How well do first-principles methods describe UPtAl (P-62m)?

Band gap
- measured: 0 eV (a metal, no gap)
- calculated, PBEsol+SOC: 0.00 eV
- calculated, DFT (r2SCAN): 0.00 eV
- calculated, DFT (PBEsol): 0.00 eV
- calculated, DFT (LDA): 0.00 eV
- calculated, hybrid DFT (HSE06): 0.00 eV